beta-Ni(OH)2: theory against experiment

### Volume
| source | value | notes |
|---|---|---|
| lab | 7.80 Å³/atom | 293 K, diffraction |
| vdW-DF-C09 | 7.194 Å³/atom | calculated |
| LDA | 6.811 Å³/atom | calculated |
| r2SCAN+U+rVV10 | 7.56 Å³/atom | calculated |
| r2SCAN | 7.68 Å³/atom | calculated |
| PBE | 8.19 Å³/atom | calculated |
| rev-vdW-DF2 | 7.605 Å³/atom | calculated |
| HSE06 | 7.98 Å³/atom | calculated |
| rVV10 | 7.843 Å³/atom | calculated |
| r2SCAN+rVV10 | 7.436 Å³/atom | calculated |
| LDA+U | 7.05 Å³/atom | calculated |

### Curie-Weiss temperature
| source | value | notes |
|---|---|---|
| lab | 36 K | Curie-Weiss fit 90-300 K |
| r2SCAN+U+rVV10 fit to orders | 16 K | calculated |
| r2SCAN+U+rVV10 | 16 K | calculated |

### Highest zone-center phonon (calculated without LO-TO splitting)
| source | value | notes |
|---|---|---|
| lab | 3634 cm⁻¹ | powder, FTIR spectroscopy |
| lab | 3636 cm⁻¹ | beta, brucite type, powder, 300 K, FTIR transmission |
| lab | 3639 cm⁻¹ | powder, 295 K, infrared absorption |
| rev-vdW-DF2 | 3596 cm⁻¹ | calculated |
| LDA | 3473 cm⁻¹ | calculated |
| LDA+U | 3516 cm⁻¹ | calculated |
| r2SCAN+U+rVV10 | 3766 cm⁻¹ | calculated |
| r2SCAN+rVV10 | 3752 cm⁻¹ | calculated |
| vdW-DF-C09 | 3457 cm⁻¹ | calculated |